{"formula": "AgIn2", "sg": "Fm-3m", "xc": "LDA", "remark": "without LO-TO splitting", "highest phonon wavenumber at q = 0 (without LO–TO splitting) [1/cm]": 140}
{"formula": "orthorhombic CsPbBr3", "case": "[100] axis strained uniaxially by +1.2%", "xc": "GGA-PBEsol", "remark": "without LO-TO splitting", "highest phonon wavenumber at q = 0 (without LO–TO splitting) [1/cm]": 145}
{"formula": "MoPt2-type VPt2", "case": "(001) plane strained biaxially by +1%", "xc": "HSE", "remark": "without LO-TO splitting", "highest phonon wavenumber at q = 0 (without LO–TO splitting) [1/cm]": 228}
{"formula": "Ca3AuN", "sg": "Pm-3m", "xc": "HSE03+SOC", "remark": "without LO-TO splitting", "highest phonon wavenumber at q = 0 (without LO–TO splitting) [1/cm]": 327}
{"formula": "Mg4STe3", "sg": "R3m", "xc": "PET-OMat-S (machine-learned potential)", "remark": "without LO-TO splitting", "highest phonon wavenumber at q = 0 (without LO–TO splitting) [1/cm]": 351}
{"formula": "GeTiO4", "sg": "Cc", "case": "(100) plane strained biaxially by +2%", "xc": "HSE12", "remark": "without LO-TO splitting", "highest phonon wavenumber at q = 0 (without LO–TO splitting) [1/cm]": 1073}
{"formula": "MgSeF", "sg": "C2/m", "xc": "vdW-DF-cx", "remark": "without LO-TO splitting", "highest phonon wavenumber at q = 0 (without LO–TO splitting) [1/cm]": 417}
{"formula": "beta-BeO", "case": "[100] axis strained uniaxially by +4.5%", "xc": "r2SCAN+D3(BJ)", "remark": "without LO-TO splitting", "highest phonon wavenumber at q = 0 (without LO–TO splitting) [1/cm]": 992, "experiment": "unstrained BeO (bromellite, P63mc): highest zone-centre phonon = 1097 cm⁻¹ (Raman)"}
{"formula": "InAl5P4Bi2", "sg": "P3m1", "xc": "PET-MAD-S 1.6 (machine-learned potential)", "remark": "without LO-TO splitting", "highest phonon wavenumber at q = 0 (without LO–TO splitting) [1/cm]": 433}
{"formula": "CoGe2", "sg": "Fm-3m", "case": "in the CoSi2 lattice", "xc": "LDA", "remark": "without LO-TO splitting", "highest phonon wavenumber at q = 0 (without LO–TO splitting) [1/cm]": 310}
{"formula": "ilmenite-type ZnSnO3", "sg": "R-3", "case": "[0001] axis strained uniaxially by +2.4%", "xc": "HSE", "remark": "without LO-TO splitting", "highest phonon wavenumber at q = 0 (without LO–TO splitting) [1/cm]": 638}
{"formula": "LaLuZrGa2", "sg": "I-4m2", "xc": "PET-OMat-S (machine-learned potential)", "remark": "without LO-TO splitting", "highest phonon wavenumber at q = 0 (without LO–TO splitting) [1/cm]": 204}
{"formula": "CoB", "sg": "Pnma", "case": "+3% biaxial strain in the (010) plane", "xc": "HSE", "remark": "without LO-TO splitting", "highest phonon wavenumber at q = 0 (without LO–TO splitting) [1/cm]": 768}
{"formula": "NbWMoC3", "sg": "Cm", "xc": "GGA-PBEsol", "remark": "without LO-TO splitting", "highest phonon wavenumber at q = 0 (without LO–TO splitting) [1/cm]": 685}
{"formula": "TaWTi2S8", "sg": "P3m1", "xc": "rVV10", "remark": "without LO-TO splitting", "highest phonon wavenumber at q = 0 (without LO–TO splitting) [1/cm]": 395}
{"formula": "Ti3RuCu4", "sg": "P4/mmm", "xc": "GGA-PBEsol", "remark": "without LO-TO splitting", "highest phonon wavenumber at q = 0 (without LO–TO splitting) [1/cm]": 320}
{"formula": "Ca3GeO", "sg": "Imma", "xc": "r²SCAN", "remark": "without LO-TO splitting", "highest phonon wavenumber at q = 0 (without LO–TO splitting) [1/cm]": 389}
{"formula": "Cd3HgS2Te2", "sg": "P3m1", "case": "P = 6 GPa", "xc": "Stillinger-Weber (force field)", "remark": "without LO-TO splitting", "highest phonon wavenumber at q = 0 (without LO–TO splitting) [1/cm]": 381}
{"formula": "BeZnS2", "sg": "P-4m2", "case": "(001) plane strained biaxially by -1.5%", "xc": "GGA-PBEsol", "remark": "without LO-TO splitting", "highest phonon wavenumber at q = 0 (without LO–TO splitting) [1/cm]": 584}
{"formula": "VZnAl2", "sg": "I-4m2", "xc": "optPBE-vdW", "remark": "without LO-TO splitting", "highest phonon wavenumber at q = 0 (without LO–TO splitting) [1/cm]": 347}
{"formula": "Mn", "sg": "R-3m", "xc": "CHGNet 0.3.0 (machine-learned potential)", "remark": "without LO-TO splitting", "highest phonon wavenumber at q = 0 (without LO–TO splitting) [1/cm]": 216}
{"formula": "YIn2Al", "sg": "P4/mmm", "xc": "optB88-vdW", "remark": "without LO-TO splitting", "highest phonon wavenumber at q = 0 (without LO–TO splitting) [1/cm]": 203}
{"formula": "GeS2", "sg": "I-42d", "xc": "rev-vdW-DF2", "remark": "doubtful: it relaxed to a cell whose proportions differ from the given one's by over 8%; without LO-TO splitting", "highest phonon wavenumber at q = 0 (without LO–TO splitting) [1/cm]": 380}
{"formula": "ZnYPd2", "sg": "P4/mmm", "xc": "PET-OMat-S (machine-learned potential)", "remark": "without LO-TO splitting", "highest phonon wavenumber at q = 0 (without LO–TO splitting) [1/cm]": 204}
{"formula": "LaRuRhP2", "sg": "I-4m2", "xc": "SevenNet-l3i5 (machine-learned potential)", "remark": "without LO-TO splitting", "highest phonon wavenumber at q = 0 (without LO–TO splitting) [1/cm]": 345}
{"formula": "Hf2ZrSe4Te2", "sg": "P3m1", "xc": "r2SCAN+D3(BJ)", "remark": "without LO-TO splitting", "highest phonon wavenumber at q = 0 (without LO–TO splitting) [1/cm]": 251}
{"formula": "WHf3S8", "sg": "P-6m2", "xc": "rVV10", "remark": "without LO-TO splitting", "highest phonon wavenumber at q = 0 (without LO–TO splitting) [1/cm]": 388}
{"formula": "moganite (SiO2)", "xc": "GGA-PBEsol", "remark": "without LO-TO splitting", "highest phonon wavenumber at q = 0 (without LO–TO splitting) [1/cm]": 1170, "experiment": "SiO2 (P42/mnm): highest zone-centre phonon = 966.2 cm⁻¹ (Raman)"}
{"formula": "Ba2CuAu", "sg": "P63/mmc", "case": "[1-100] axis strained uniaxially by -1.5%", "xc": "CHGNet 0.3.0 (machine-learned potential)", "remark": "without LO-TO splitting", "highest phonon wavenumber at q = 0 (without LO–TO splitting) [1/cm]": 121}
{"formula": "CaAgTeCl", "sg": "R-3m", "xc": "HSE06+D3", "remark": "without LO-TO splitting", "highest phonon wavenumber at q = 0 (without LO–TO splitting) [1/cm]": 224}
{"formula": "MgCd2HgTe4", "sg": "P-42m", "case": "P = 1 GPa", "xc": "HSE", "remark": "without LO-TO splitting", "highest phonon wavenumber at q = 0 (without LO–TO splitting) [1/cm]": 255}
{"formula": "InAl3PSb3", "sg": "R3m", "case": "[11-20] axis strained by -3%, remaining dimensions unchanged", "xc": "GGA-PBEsol", "remark": "without LO-TO splitting", "highest phonon wavenumber at q = 0 (without LO–TO splitting) [1/cm]": 427}